First-principles data

SOGGA predicts that Cd substituting for In in InAu2Bi [Pmmn] (1 in 8) has a substitutional energy of 0.3 eV. DFT (r2SCAN) gives a neutral Sn self-interstitial (Sn_{i}) in PtNi2Sn4 [R-3m, No. 166] (28-atom cell, μi = μi(pure element)) an E_f of 2.6 eV. DFT (PBEsol) predicts that In substituting for Pb in PbB4O7 [Pmn21] (1 in 4) has a total magnetic moment per cell of 1 μ_B and a highest spin moment of any atom of 0.282 μ_B. MACE-MPA-0 (machine-learned potential) gives a (10-11)-oriented Rh4Co surface [R-3m, No. 166] (t_film = 4.6 Å) a surface energy σ of 2.1 J m-2. DFT (r2SCAN) gives a (001)-oriented Zr4Al surface [I4/m, No. 87] (t_film = 4.2 Å) a mean density of states in a window of roughly ±0.2 eV centred on EF of 1.300 states/eV per atom. DFT (r2SCAN) predicts that a Mn-on-Ru substitution (MnRu) in LaYRu4 [F-43m, No. 216] (1 out of 16) has a mean density of states in a window of roughly ±0.4 eV centred on EF of 1.099 states/eV per atom, a spin polarisation in the vicinity of the Fermi level of -4.42 % and a highest spin moment of any atom of 3.816 μ_B. hybrid DFT (HSE06) gives a neutral Te antisite on the Ni site (TeNi) in NiTeO2 [R-3m, No. 166] (32-atom supercell) (remark: doubtful) a total magnetic moment per cell of 1.333 μ_B. SevenNet-l3i5 (machine-learned potential) predicts that a Cd-on-Pb substitution (CdPb) (6-fold site) in red lead (Pb3O4) (1 out of 12) has a substitutional energy of 1.2 eV. r2SCAN+SOC predicts that a Rh-on-Nb substitution (RhNb) in A15 triniobium aluminide (1 out of 24) has a substitutional energy of -1.3 eV. HSE06+D3(BJ) predicts that a neutral Te antisite on the S site (TeS) (site 4 of 5) in Hf2Zr2S5Te3 [P1, No. 1] (24-atom supercell) has a mean density of states in a window of roughly ±0.4 eV centred on EF of 0.094 states/eV per atom. GW (G₀W₀@r2SCAN) predicts that digallium pentatelluride [Cmc21, No. 36] has a calculated energy gap of 1.3 eV. In the lab, Ga2Te5 (I4/m) shows a smallest direct gap of 1.36 eV (film, optical absorption corrected for scattering). DFT (PBEsol) gives Ti2WRu [P4/mmm, No. 123] a lowest q = 0 optical phonon frequency ν_opt (minus sign if imaginary) of 135.4 1/cm. BEEF-vdW predicts that Ru substituting for Pt (site 1 of 3) in La2Pt4CuSi3 [C222] (1 in 12) has a mean density of states in a window of roughly ±0.4 eV centred on EF of 0.518 states/eV per atom. SOGGA11 predicts that In substituting for P in CuPN2 [I-42d] (1 in 8) (remark: doubtful: it includes the strain energy of another functional's geometry) has a substitutional energy of 3.3 eV. optPBE-vdW predicts that a (010)-oriented Sr2Ga2Ge surface [C2/m, No. 12] (t_film = 8.4 Å) (remark: doubtful: it includes the strain energy of another functional's geometry) has a surface energy σ of 0.7 J m-2. HISS gives a (101)-oriented film of Ti2Pd (approximately 12 Å thick) a mean density of states in a window of roughly ±0.2 eV centred on EF of 0.549 states/eV per atom. DFT (PBEsol) predicts that a neutral missing Ni atom (VNi) (site 4 of 4) in Pd3Ni7 [C2/m, No. 12] (30-atom supercell) (remark: doubtful: the k-mesh, or the interpolation on it, may be too coarse) has a total magnetic moment per cell of 16.78 μ_B. DFT (r2SCAN) gives a neutral missing Pt atom (VPt) in Ru6Pt [C2/m, No. 12] (35-atom simulation cell, Ru-rich chemical potentials) an E_f of 3.0 eV. DFT (r2SCAN) gives a (101)-oriented film of Mg2Pt4Pd2B (approximately 9 Å thick, {111} in cubic notation, with cadmium replacing the outermost magnesium) (remark: doubtful) a mean density of states in a window of roughly ±0.2 eV centred on EF of 0.478 states/eV per atom. DFT (r2SCAN) gives SnGe2N4 [Fd-3m] a lattice constant a of 8.508 Å. PET-OMat-S (machine-learned potential) gives Sc3MnC3 [Cmcm] a lowest q = 0 optical phonon frequency ν_opt (minus sign if imaginary) of 137.0 1/cm. AM05 predicts that RuIr3 [I4/mmm, No. 139] has a mean density of states in a window of roughly ±0.4 eV centred on EF of 0.907 states/eV per atom. DFT (r2SCAN) predicts that a Pb-on-Al substitution (PbAl) in Rh3Al [I4/mmm, No. 139] (1 out of 8) has a lattice constant a of 3.864 Å, a lattice parameter c of 7.470 Å, an average of the 12 shortest interatomic distances from the doping site of 2.781 Å and a per-atom volume change ΔV/V0 of 2.018 %. HISS predicts that a neutral Ba antisite on the As site (BaAs) in Ba2As [Fm-3m, No. 225] (24-atom supercell) has a mean density of states in a window of roughly ±0.4 eV centred on EF of 0.506 states/eV per atom.